Relaxed structures from a DFT study of Au on La's site in La2O3 (P-3m1)

They can include metastable forms and reference structures, such as a clean host or a free molecule. Learned potentials proposed many of the starting structures, and made any amorphous part.

A periodic cell (AuLa23O36), relaxed in r2SCAN with forces of up to 0.19 eV/Å left:
60
Lattice="7.8705 0 -6.1266 -3.9353 6.8161 -6.1266 3.9353 6.8161 6.1266" pbc="T T T"
O 4.003 9.139 -8.524
O 5.917 5.728 -8.366
O 1.975 5.709 -8.285
La 1.982 7.979 -7.75
La 3.957 4.547 -7.638
La 5.938 7.946 -7.638
O 5.684 3.612 -6.268
O 4.038 6.913 -6.174
O 5.86 10.148 -6.221
O 2.088 10.176 -6.162
O 1.93 3.425 -6.089
O 0.049 6.771 -6.09
O 7.826 6.892 -6.131
La -2 5.63 -4.659
La 0.119 9.06 -4.677
La 3.928 2.316 -4.575
La 1.908 5.65 -4.591
La 5.852 5.682 -4.642
La 3.975 9.075 -4.624
La 7.879 9.076 -4.6
La 5.946 12.563 -4.613
Au 8.73 2.787 -4.202
O 7.843 4.564 -4.077
O -1.988 7.942 -4.141
O 7.865 11.335 -3.953
O 3.99 11.361 -3.981
O 5.702 1.088 -3.937
O -0.024 4.525 -3.911
O 3.907 4.585 -3.894
O 2.011 7.908 -3.947
O 5.916 7.939 -3.928
O 0.018 9.038 -2.277
O 5.904 5.663 -2.172
O 9.811 5.694 -2.239
O 3.941 9.084 -2.164
O 7.872 9.055 -2.16
O 2.01 12.483 -2.196
O -0.001 2.263 -2.115
O 1.928 5.63 -2.066
O 3.866 2.32 -2.026
La 3.963 4.597 -1.49
La 7.887 4.59 -1.478
La 1.969 7.951 -1.507
La 5.916 7.953 -1.501
La -0.009 11.351 -1.55
La 3.974 11.355 -1.527
La 1.898 1.075 -1.413
La -0.102 4.515 -1.422
La 9.852 7.963 -1.415
O 0 13.334 -0.182
O 7.85 6.763 -0.068
O 3.918 6.833 0.014
O 1.954 10.208 0.007
O 1.835 3.358 0.218
La 5.969 5.702 1.523
La 2.029 5.775 1.498
La 3.953 9.102 1.533
O 3.976 4.543 2.078
O 1.987 7.983 2.216
O 5.909 7.956 2.212

A periodic cell (AuLa23O36, charge +2), relaxed in r2SCAN with forces of up to 0.11 eV/Å left:
60
Lattice="7.8705 0 -6.1266 -3.9353 6.8161 -6.1266 3.9353 6.8161 6.1266" pbc="T T T"
O 3.867 9.069 -8.609
O 1.882 5.852 -8.465
O 5.844 5.685 -8.316
La 3.845 4.565 -7.683
La 5.871 7.9 -7.615
La 1.982 7.948 -7.461
O 5.495 3.596 -6.169
O 3.896 6.923 -6.171
O 0.158 6.852 -6.089
O 7.702 6.872 -6.13
O 2.028 10.111 -6.143
O 5.743 10.213 -6.128
O 2.043 3.499 -5.999
O 7.022 0.759 -5.398
La 3.857 2.416 -4.682
La 5.826 12.368 -4.702
La -2.037 5.603 -4.594
La 5.826 5.66 -4.625
La 7.813 9.033 -4.592
La 0.095 9.054 -4.552
La 1.891 5.656 -4.471
La 3.918 9.084 -4.512
Au 8.727 2.73 -4.221
O 7.827 4.51 -4.155
O -1.974 7.897 -4.071
O 7.801 11.313 -3.997
O -0.069 4.553 -3.87
O 5.842 7.917 -3.896
O 3.856 11.35 -3.895
O 3.881 4.601 -3.826
O 1.991 7.913 -3.805
O 4.011 2.237 -2.225
O 9.778 5.669 -2.193
O -0.035 9.053 -2.152
O 7.808 9.062 -2.174
O -0.03 2.284 -2.12
O 5.922 5.64 -2.134
O 1.929 12.576 -2.088
O 3.935 9.126 -2.03
O 1.901 5.599 -1.948
La -0.019 11.309 -1.552
La 1.954 1.2 -1.486
La 3.973 4.543 -1.467
La 7.855 4.507 -1.534
La 5.877 7.926 -1.485
La 9.79 7.987 -1.46
La 3.904 11.428 -1.492
La -0.13 4.518 -1.373
La 1.954 7.939 -1.412
O -0.035 13.452 -0.108
O 3.956 6.776 0.042
O 1.929 10.28 0.004
O 7.871 6.833 0.107
O 1.918 3.29 0.222
La 2.033 5.73 1.52
La 3.911 9.133 1.549
La 5.912 5.769 1.556
O 1.952 7.963 2.127
O 3.973 4.535 2.167
O 5.885 8.028 2.197

A periodic cell (AuLa23O36, charge +4), relaxed in r2SCAN with forces of up to 0.41 eV/Å left:
60
Lattice="7.8705 0 -6.1266 -3.9353 6.8161 -6.1266 3.9353 6.8161 6.1266" pbc="T T T"
O 3.906 9.492 -8.423
O 5.892 5.677 -8.253
O 1.879 5.808 -8.276
La 3.812 4.662 -7.673
La 5.743 7.976 -7.648
La 1.952 8.094 -7.581
O 2.071 3.47 -6.166
O 3.919 7.074 -6.244
O 5.875 10.22 -6.176
O 7.851 0.391 -6.142
O -0.091 6.94 -6.103
O 6.38 3.126 -5.967
O 7.919 6.457 -5.927
Au 7.858 2.063 -4.947
La 4.012 2.301 -4.643
La -1.986 5.657 -4.625
La 1.978 5.671 -4.617
La 6.028 5.749 -4.587
La -0.107 8.963 -4.579
La 7.898 9.15 -4.611
La 3.913 9.096 -4.52
La 5.89 12.603 -4.529
O -0.009 4.588 -4.069
O 4.069 4.621 -4.097
O 6.25 1.253 -3.959
O -2.39 7.975 -3.961
O 3.916 11.414 -3.974
O 7.808 11.44 -3.973
O 1.937 7.938 -3.912
O 5.927 7.98 -3.942
O 7.861 3.503 -3.523
O 0.03 2.284 -2.378
O 3.954 2.349 -2.23
O 2.039 5.579 -2.159
O 6.102 5.74 -2.217
O 9.807 5.669 -2.219
O 7.941 9.211 -2.161
O -0.087 8.899 -2.149
O 3.921 9.091 -2.052
O 1.844 12.505 -2.142
La 1.955 1.174 -1.6
La 0.009 4.498 -1.562
La 4.132 4.628 -1.607
La 9.898 7.985 -1.611
La -0.064 11.196 -1.554
La 1.974 7.873 -1.507
La 5.997 8.064 -1.503
La 3.858 11.415 -1.504
La 7.947 4.748 -1.105
O 5.914 3.421 -0.043
O 8.034 6.944 0.016
O 1.829 10.286 -0.013
O 3.897 6.634 0.057
O 1.518 3.079 0.187
La 3.962 9.1 1.422
La 2.021 5.679 1.494
La 5.795 5.671 1.573
O 1.974 7.933 2.057
O 5.975 7.968 2.052
O 3.888 4.391 2.164

A periodic cell (AuLa23O36, charge -2), relaxed in r2SCAN with forces of up to 0.17 eV/Å left:
60
Lattice="7.8705 0 -6.1266 -3.9353 6.8161 -6.1266 3.9353 6.8161 6.1266" pbc="T T T"
O 1.955 5.622 -8.321
O 5.946 5.703 -8.298
La 1.914 7.875 -7.691
La 5.95 7.928 -7.651
La 3.959 4.481 -7.634
O 3.902 9.06 -7.307
O 5.622 3.441 -6.271
O -0.016 6.74 -6.171
O 6.188 10.294 -6.089
O 3.915 6.484 -6.047
La 3.931 9.083 -4.791
La 1.954 5.643 -4.673
La 5.796 5.613 -4.671
La 7.873 9.073 -4.651
La 0.006 9.167 -4.696
La 3.99 2.219 -4.593
La -1.968 5.638 -4.635
La 6.002 12.502 -4.637
Au 8.64 2.71 -4.069
O 5.857 7.925 -4.081
O 1.96 7.973 -4.112
O 3.975 11.33 -4.091
O 7.771 4.518 -3.989
O -2.009 7.887 -4.013
O 5.832 1.062 -3.886
O -0.013 4.495 -3.939
O 3.884 4.468 -3.931
O 7.937 11.328 -3.921
O 1.909 5.742 -2.267
O 0.005 9.04 -2.276
O 3.917 9.062 -2.266
O 5.902 5.697 -2.224
O 9.753 5.695 -2.193
O 7.832 8.995 -2.232
O 2.021 12.485 -2.238
O 3.917 2.222 -2.127
O 0.005 2.251 -2.132
La 5.866 7.948 -1.573
La 1.968 7.961 -1.585
La 3.938 11.307 -1.585
La 1.934 1.093 -1.462
La 0.024 4.512 -1.471
La 3.89 4.553 -1.528
La 7.83 4.593 -1.506
La 9.84 7.974 -1.452
La -0.022 11.363 -1.535
O 2.132 3.665 -0.215
O 0.044 13.328 -0.16
O 0.019 6.844 -0.055
O 7.859 6.801 -0.052
O 5.807 10.169 -0.069
O 3.896 6.861 -0.023
O 1.99 10.188 -0.037
O 5.654 3.602 0.086
La 1.944 5.707 1.499
La 5.902 5.672 1.48
La 3.946 9.07 1.493
O 3.892 4.602 2.173
O 1.995 7.953 2.195
O 5.897 7.956 2.192

A periodic cell (AuLa23O36, charge -4), relaxed in r2SCAN with forces of up to 0.19 eV/Å left:
60
Lattice="7.8705 0 -6.1266 -3.9353 6.8161 -6.1266 3.9353 6.8161 6.1266" pbc="T T T"
O 1.954 5.648 -8.315
O 5.978 5.613 -8.148
La 3.906 4.512 -7.612
La 1.896 7.912 -7.648
La 5.997 7.906 -7.642
O 3.95 9.095 -7.489
O 5.31 3.422 -6.154
O 0.013 6.737 -6.188
O 3.86 6.574 -6.042
O 6.165 10.286 -6.027
Au 7.894 2.289 -5.354
La 3.947 9.098 -4.83
La 5.865 5.573 -4.643
La -1.933 5.68 -4.552
La 1.968 5.715 -4.649
La 7.868 9.073 -4.645
La -0.07 9.195 -4.641
La 6.051 12.519 -4.639
La 3.933 2.246 -4.549
O 5.863 7.902 -4.112
O 1.952 8.034 -4.106
O 4.017 11.349 -4.098
O 0.048 4.531 -3.933
O 3.889 4.521 -3.89
O 7.941 11.321 -3.872
O 5.686 1.012 -3.797
O 7.88 4.823 -3.802
O -1.716 7.812 -3.794
O 0.014 2.282 -2.283
O 1.948 5.776 -2.259
O 7.827 9.012 -2.253
O 3.946 9.094 -2.318
O 5.891 5.731 -2.204
O 0.054 9.098 -2.192
O 2.065 12.5 -2.244
O 3.855 2.263 -2.027
O 9.877 5.775 -2.033
La 2.003 7.992 -1.568
La 5.873 7.965 -1.568
La 3.96 11.329 -1.57
La 3.944 4.603 -1.489
La 7.878 4.649 -1.522
La 0.058 11.356 -1.479
La 1.898 1.077 -1.436
La 0.124 4.515 -1.437
La 9.835 8.074 -1.426
O 0.095 6.875 -0.07
O 3.967 6.937 -0.066
O 7.802 6.864 -0.063
O 2.075 10.162 -0.066
O 5.803 10.182 -0.07
O 2.305 3.929 -0.03
O 0.258 13.1 0
O 5.746 3.615 0.08
La 5.945 5.684 1.48
La 3.95 9.095 1.483
La 1.962 5.717 1.576
O 3.952 4.618 2.246
O 5.879 7.939 2.199
O 1.983 8.003 2.2

A periodic cell (AuLa23O36, charge -3, atomic moments summing to 0.7 μB), relaxed in r2SCAN with forces of up to 0.12 eV/Å left:
60
Lattice="7.8705 0 -6.1266 -3.9353 6.8161 -6.1266 3.9353 6.8161 6.1266" pbc="T T T"
O 1.959 5.641 -8.32
O 5.96 5.674 -8.207
La 1.929 7.902 -7.659
La 5.992 7.945 -7.655
La 3.941 4.515 -7.614
O 3.949 9.095 -7.46
O 5.5 3.445 -6.206
O -0.002 6.755 -6.173
O 3.871 6.553 -6.039
O 6.186 10.299 -6.036
Au 7.91 2.299 -5.165
La 3.946 9.094 -4.807
La 3.969 2.238 -4.566
La 5.86 5.601 -4.632
La -1.938 5.725 -4.565
La 1.97 5.692 -4.644
La 7.884 9.085 -4.642
La -0.034 9.184 -4.632
La 6.018 12.501 -4.631
O 5.874 7.925 -4.089
O 1.97 8.01 -4.088
O 3.998 11.346 -4.089
O 0.013 4.532 -3.922
O 3.898 4.5 -3.903
O 7.949 11.348 -3.897
O 5.791 1.047 -3.846
O 7.858 4.709 -3.842
O -1.806 7.898 -3.843
O 3.946 9.094 -2.294
O 0.011 2.281 -2.199
O 5.881 5.729 -2.198
O 1.939 5.75 -2.239
O 7.845 9.027 -2.237
O 0.063 9.101 -2.196
O 2.054 12.507 -2.237
O 3.909 2.246 -2.082
O 9.839 5.737 -2.08
La 2.008 7.978 -1.555
La 5.88 7.973 -1.555
La 3.953 11.33 -1.56
La 1.928 1.101 -1.45
La 3.921 4.573 -1.49
La 7.854 4.626 -1.528
La 0.043 11.378 -1.486
La 0.07 4.533 -1.449
La 9.84 8.027 -1.443
O 2.213 3.759 -0.081
O 5.821 10.193 -0.052
O 0.181 13.262 -0.077
O 0.079 6.847 -0.047
O 3.959 6.918 -0.05
O 7.828 6.867 -0.05
O 2.059 10.171 -0.05
O 5.72 3.616 0.082
La 5.925 5.689 1.484
La 3.947 9.093 1.508
La 1.933 5.689 1.563
O 3.927 4.618 2.227
O 1.993 7.973 2.209
O 5.897 7.963 2.204

A periodic cell (AuLa23O36, charge -1, atomic moments summing to 0.9 μB), relaxed in r2SCAN with forces of up to 0.18 eV/Å left:
60
Lattice="7.8705 0 -6.1266 -3.9353 6.8161 -6.1266 3.9353 6.8161 6.1266" pbc="T T T"
O 1.978 5.675 -8.301
O 5.927 5.726 -8.345
O 3.953 9.107 -8.197
La 1.96 7.944 -7.728
La 3.963 4.528 -7.64
La 5.945 7.953 -7.649
O 5.686 3.587 -6.274
O 0.047 6.743 -6.12
O 4.003 6.795 -6.117
O 5.96 10.173 -6.149
O 1.982 10.251 -6.086
La 0.091 9.114 -4.673
La 3.966 9.076 -4.672
La 3.94 2.275 -4.585
La -1.98 5.639 -4.649
La 1.921 5.665 -4.616
La 5.827 5.665 -4.641
La 7.878 9.073 -4.605
La 5.96 12.53 -4.625
Au 8.703 2.773 -4.205
O -1.953 7.919 -4.125
O 7.825 4.599 -4.048
O 1.998 7.939 -3.992
O 5.906 7.936 -3.952
O 3.982 11.352 -4.002
O 5.74 1.064 -3.942
O -0.019 4.521 -3.908
O 3.889 4.542 -3.916
O 7.895 11.334 -3.947
O 0.015 9.059 -2.266
O 1.921 5.684 -2.151
O 5.88 5.669 -2.172
O 9.791 5.697 -2.198
O 7.861 9.041 -2.16
O 3.936 9.079 -2.218
O 2.019 12.493 -2.19
O 0.005 2.272 -2.099
O 3.895 2.28 -2.093
La 3.902 4.563 -1.496
La 7.849 4.585 -1.498
La 1.969 7.959 -1.529
La 5.894 7.951 -1.514
La 3.965 11.341 -1.536
La -0.008 11.37 -1.534
La 1.918 1.098 -1.421
La -0.049 4.53 -1.423
La 9.856 7.968 -1.41
O 0.005 13.347 -0.171
O 2.069 3.522 -0.023
O 7.824 6.783 -0.049
O -0.005 6.904 -0.015
O 3.896 6.855 0.009
O 1.98 10.188 -0.01
O 5.832 10.216 0.012
La 5.953 5.695 1.521
La 2.008 5.758 1.513
La 3.946 9.097 1.529
O 3.96 4.579 2.139
O 1.991 7.981 2.238
O 5.897 7.96 2.216

A periodic cell (AuLa23O36, charge +1, atomic moments summing to 0.9 μB), relaxed in r2SCAN:
60
Lattice="7.8705 0 -6.1266 -3.9353 6.8161 -6.1266 3.9353 6.8161 6.1266" pbc="T T T"
O 5.93 5.7 -8.367
O 1.89 5.723 -8.282
La 3.859 4.615 -7.69
La 5.854 7.897 -7.574
La 1.892 7.995 -7.557
O 3.902 9.069 -7.308
O 4.076 6.494 -6.084
O 7.866 6.625 -6.108
O -0.153 6.953 -6.099
O 6.109 10.386 -6.074
O 7.824 0.445 -6.031
O 6.282 3.182 -6.028
Au 7.845 2.259 -4.935
La 2.026 5.64 -4.672
La 3.951 9.082 -4.684
La 3.978 2.226 -4.636
La 5.974 5.61 -4.619
La -1.975 5.781 -4.623
La -0.076 9.106 -4.648
La 7.895 9.152 -4.629
La 5.875 12.546 -4.605
O -0.027 4.585 -4.094
O 1.985 7.966 -4.078
O 4.002 4.479 -4.008
O 5.924 7.953 -4.019
O 3.903 11.345 -3.998
O 7.875 11.461 -3.981
O 7.939 4.067 -3.936
O -2.369 8.203 -3.941
O 6.056 1.222 -3.839
O 3.944 2.235 -2.255
O 0.002 2.297 -2.346
O 1.982 5.687 -2.288
O 6.027 5.688 -2.224
O 9.817 5.678 -2.192
O -0.048 8.976 -2.202
O 3.936 9.076 -2.16
O 7.916 9.14 -2.169
O 1.898 12.524 -2.136
La 1.945 1.204 -1.569
La 0.053 4.524 -1.591
La 3.971 4.55 -1.556
La 1.983 7.908 -1.579
La 5.938 7.974 -1.558
La 9.883 7.965 -1.579
La 7.92 4.533 -1.455
La -0.024 11.244 -1.536
La 3.864 11.35 -1.532
O 2.076 3.488 -0.192
O 1.899 10.235 -0.064
O 5.93 10.247 -0.068
O 3.919 6.731 -0.046
O 7.985 6.834 0.017
O 5.588 3.525 0.054
La 3.927 9.09 1.416
La 1.939 5.614 1.489
La 5.819 5.657 1.505
O 1.958 7.913 2.078
O 5.914 7.959 2.073
O 3.876 4.517 2.224

A periodic cell (AuLa23O36, charge +3, atomic moments summing to 0.9 μB), relaxed in r2SCAN with forces of up to 0.53 eV/Å left:
60
Lattice="7.8705 0 -6.1266 -3.9353 6.8161 -6.1266 3.9353 6.8161 6.1266" pbc="T T T"
O 3.854 9.058 -8.618
O 1.862 5.854 -8.478
O 5.856 5.669 -8.32
La 3.833 4.586 -7.692
La 5.861 7.875 -7.624
La 1.974 7.936 -7.447
O 5.509 3.542 -6.225
O 3.902 6.897 -6.187
O 0.142 6.834 -6.088
O 7.704 6.859 -6.13
O 2.03 10.106 -6.143
O 5.736 10.214 -6.112
O 2.028 3.484 -6.026
O 7.138 0.82 -5.391
La 3.86 2.405 -4.692
La 5.773 12.346 -4.687
La -1.984 5.556 -4.579
La 5.841 5.672 -4.619
La 0.074 9.035 -4.563
La 7.783 9.053 -4.637
La 1.906 5.638 -4.472
La 3.895 9.068 -4.517
Au 8.729 2.734 -4.217
O 7.85 4.52 -4.122
O -2.01 7.874 -4.102
O 7.79 11.35 -4.03
O -0.047 4.518 -3.868
O 5.825 7.916 -3.905
O 3.841 11.345 -3.892
O 3.907 4.605 -3.832
O 1.971 7.898 -3.813
O 4.031 2.24 -2.232
O -0.057 9.046 -2.156
O 7.767 9.096 -2.223
O -0.028 2.25 -2.116
O 5.957 5.659 -2.101
O 9.817 5.699 -2.135
O 1.898 12.579 -2.068
O 3.909 9.122 -2.034
O 1.92 5.588 -1.947
La -0.014 11.278 -1.552
La 1.995 1.213 -1.51
La 3.996 4.549 -1.465
La 7.867 4.493 -1.522
La 5.843 7.956 -1.496
La 9.723 8.057 -1.529
La 3.886 11.425 -1.479
La -0.117 4.494 -1.355
La 1.94 7.922 -1.411
O 1.911 10.279 -0.002
O -0.009 13.56 -0.037
O 3.95 6.779 0.079
O 1.901 3.299 0.219
O 7.981 6.923 0.163
La 2.048 5.747 1.538
La 3.911 9.101 1.544
La 5.889 5.759 1.562
O 1.914 7.979 2.137
O 3.971 4.518 2.177
O 5.894 8.016 2.192

A periodic cell (AuLa23O36, charge +4), relaxed in r2SCAN with forces of up to 0.21 eV/Å left:
60
Lattice="7.8705 0 -6.1266 -3.9353 6.8161 -6.1266 3.9353 6.8161 6.1266" pbc="T T T"
O 5.413 8.078 -9.919
O 5.869 5.462 -8.342
O 1.8 5.821 -8.271
La 3.737 4.631 -7.682
La 5.917 7.617 -7.544
La 1.879 8.042 -7.465
O 5.154 9.669 -6.595
O 3.849 6.917 -6.349
O 2.05 3.453 -6.178
O 7.802 6.534 -6.176
O -0.16 6.964 -6.13
O 7.804 0.489 -5.97
O 6.366 3.162 -5.974
O 6.119 10.577 -5.922
Au 7.863 2.252 -4.856
La 3.992 2.304 -4.622
La -2.052 5.629 -4.644
La 1.971 5.625 -4.628
La 6.092 5.586 -4.567
La 7.896 9.146 -4.579
La -0.237 8.912 -4.533
La 3.868 9.069 -4.515
La 5.856 12.733 -4.5
O -0.026 4.561 -4.11
O 4.063 4.583 -4.088
O 1.88 7.91 -3.969
O 5.915 7.947 -4.01
O 3.9 11.386 -3.962
O 7.737 11.465 -3.973
O 6.309 1.472 -3.757
O 7.923 4.042 -3.804
O 0.005 2.221 -2.42
O 9.91 5.68 -2.255
O 3.896 2.318 -2.223
O 2.022 5.55 -2.196
O 6.033 5.755 -2.214
O 7.928 9.164 -2.171
O 1.83 12.498 -2.198
O -0.089 8.897 -2.133
O 3.881 9.075 -2.046
La 1.93 1.147 -1.61
La 0.023 4.418 -1.603
La 4.104 4.602 -1.586
La 9.892 7.959 -1.61
La -0.005 11.185 -1.638
La 1.947 7.808 -1.514
La 5.947 8.04 -1.537
La 3.823 11.395 -1.52
La 7.923 4.716 -1.379
O 6.025 3.425 -0.228
O 3.914 6.644 -0.02
O 8.06 6.855 -0.021
O 1.802 10.351 0.012
O 1.555 3.074 0.153
La 3.936 9.061 1.378
La 1.977 5.589 1.487
La 5.844 5.664 1.491
O 3.913 4.36 2.044
O 1.934 7.881 2
O 5.97 7.944 2.006

A periodic cell (AuLa23O36, charge -4), relaxed in r2SCAN with forces of up to 0.15 eV/Å left:
60
Lattice="7.8705 0 -6.1266 -3.9353 6.8161 -6.1266 3.9353 6.8161 6.1266" pbc="T T T"
O 1.916 5.634 -8.365
O 5.808 5.618 -8.048
La 1.948 7.884 -7.704
La 6.098 7.897 -7.704
La 3.84 4.473 -7.602
O 3.972 9.075 -7.423
O -0.019 6.741 -6.265
O 5.464 3.317 -6.207
O 3.696 6.525 -6.038
O 6.168 10.364 -6.01
La 3.972 9.148 -4.875
La 5.723 5.588 -4.701
La 7.877 9.121 -4.676
La 3.919 2.242 -4.573
La 1.817 5.792 -4.597
La -0.014 9.132 -4.604
La 5.997 12.518 -4.644
La -1.895 5.722 -4.533
Au 8.683 1.836 -4.314
O 5.857 7.907 -4.196
O 2.038 8.115 -4.126
O 3.947 11.382 -4.098
O 7.738 4.675 -4.009
O 5.774 1.081 -3.896
O -0.029 4.407 -3.912
O 3.798 4.488 -3.933
O 7.955 11.381 -3.908
O -0.441 7.1 -3.43
O 5.813 5.702 -2.28
O 7.789 9.021 -2.298
O 3.924 9.107 -2.317
O 9.717 5.707 -2.178
O 1.966 5.768 -2.234
O 0.045 9.286 -2.158
O 1.987 12.524 -2.237
O 3.899 2.237 -2.086
O -0.054 2.279 -2.096
La 7.78 4.572 -1.657
La 1.933 8.003 -1.645
La 5.832 7.957 -1.621
La 3.898 11.337 -1.585
La 3.87 4.545 -1.508
La 0.04 4.578 -1.508
La -0.043 11.481 -1.535
La 1.887 1.147 -1.44
La 9.784 8.014 -1.448
O 2.038 3.716 -0.229
O -0.05 13.419 -0.178
O 0.096 6.928 -0.121
O 3.949 6.922 -0.08
O 7.735 6.854 -0.094
O 5.761 10.127 -0.113
O 5.709 3.622 0.036
O 2.053 10.216 -0.012
La 1.85 5.659 1.501
La 5.882 5.694 1.467
La 3.9 9.043 1.485
O 3.861 4.637 2.137
O 1.96 7.94 2.187
O 5.845 7.965 2.228

A periodic cell (AuLa23O36, charge -3, atomic moments summing to 0.7 μB), relaxed in r2SCAN with forces of up to 0.15 eV/Å left:
60
Lattice="7.8705 0 -6.1266 -3.9353 6.8161 -6.1266 3.9353 6.8161 6.1266" pbc="T T T"
O 1.992 5.625 -8.373
O 5.954 5.694 -8.241
La 1.967 7.872 -7.733
La 5.998 7.974 -7.729
La 3.958 4.502 -7.632
O 3.95 9.096 -7.261
O 5.647 3.463 -6.286
O 0.094 6.694 -6.238
O 3.831 6.509 -6.056
O 6.235 10.317 -6.058
La 3.931 9.099 -4.8
La 5.793 5.641 -4.665
La 7.884 9.073 -4.651
La -0.006 9.216 -4.66
La 6.011 12.461 -4.666
La 3.955 2.237 -4.598
La -1.938 5.652 -4.602
La 1.944 5.695 -4.648
O 5.857 7.941 -4.087
O 1.971 8.009 -4.079
O 3.98 11.338 -4.078
Au 8.036 2.36 -4.048
O 7.83 4.832 -3.983
O -1.696 7.815 -3.974
O 5.729 1.001 -3.946
O -0.003 4.504 -3.902
O 3.874 4.484 -3.93
O 7.967 11.334 -3.919
O 3.937 9.092 -2.258
O 1.92 5.748 -2.21
O 5.85 5.71 -2.232
O 7.846 9.008 -2.219
O 0.052 9.136 -2.244
O 2.054 12.53 -2.221
O 3.943 2.229 -2.117
O 0.02 2.274 -2.103
O 9.808 5.709 -2.143
La 7.826 4.606 -1.605
La 1.987 7.995 -1.578
La 5.864 7.958 -1.581
La 3.967 11.35 -1.576
La 3.899 4.553 -1.508
La 0.035 11.406 -1.505
La 1.952 1.123 -1.426
La 0.032 4.519 -1.421
La 9.853 7.993 -1.429
O 0.07 13.374 -0.151
O 2.16 3.619 -0.149
O 7.804 6.814 -0.074
O 0.045 6.961 -0.103
O 5.828 10.189 -0.051
O 3.958 6.908 -0.027
O 2.032 10.194 -0.028
O 5.702 3.66 0.074
La 1.97 5.705 1.525
La 5.934 5.713 1.478
La 3.949 9.087 1.511
O 3.931 4.642 2.196
O 2.014 7.969 2.22
O 5.896 7.995 2.215

A periodic cell (AuLa23O36, charge -3, atomic moments summing to 0.7 μB), relaxed in r2SCAN with forces of up to 0.15 eV/Å left:
60
Lattice="7.8705 0 -6.1266 -3.9353 6.8161 -6.1266 3.9353 6.8161 6.1266" pbc="T T T"
O 1.95 5.63 -8.322
O 5.958 5.662 -8.213
La 1.921 7.891 -7.655
La 3.939 4.51 -7.615
La 5.992 7.929 -7.649
O 3.942 9.082 -7.478
O 5.526 3.458 -6.226
O -0.015 6.731 -6.177
O 3.858 6.551 -6.048
O 6.175 10.288 -6.046
Au 7.914 1.972 -5.155
La 3.929 9.082 -4.814
La 3.967 2.235 -4.584
La 5.848 5.591 -4.641
La -1.934 5.702 -4.562
La 1.958 5.678 -4.645
La 7.873 9.085 -4.647
La -0.04 9.17 -4.643
La 5.998 12.483 -4.631
O 5.862 7.921 -4.091
O 1.956 7.997 -4.095
O 3.981 11.333 -4.095
O 0.002 4.511 -3.915
O 3.884 4.486 -3.911
O 7.842 4.703 -3.873
O 7.942 11.346 -3.901
O 5.764 1.032 -3.839
O -1.795 7.877 -3.836
O 3.933 9.08 -2.301
O 0.006 2.259 -2.204
O 1.917 5.737 -2.244
O 5.866 5.716 -2.203
O 7.831 9.023 -2.238
O 0.054 9.096 -2.206
O 2.044 12.493 -2.247
O 3.9 2.239 -2.09
O 9.829 5.716 -2.099
La 7.84 4.61 -1.561
La 1.991 7.963 -1.565
La 5.868 7.96 -1.562
La 3.947 11.315 -1.569
La 1.938 1.09 -1.472
La 3.899 4.564 -1.496
La 9.818 8.008 -1.457
La 0.032 11.362 -1.501
La 0.057 4.494 -1.419
O 2.178 3.762 -0.098
O 7.825 6.846 -0.055
O 0.06 6.858 -0.052
O 3.946 6.91 -0.06
O 2.055 10.165 -0.054
O 5.81 10.181 -0.052
O 0.146 13.247 -0.086
O 5.709 3.595 0.075
La 5.91 5.671 1.468
La 3.941 9.08 1.498
La 1.917 5.677 1.55
O 3.914 4.602 2.212
O 1.981 7.967 2.199
O 5.901 7.95 2.188
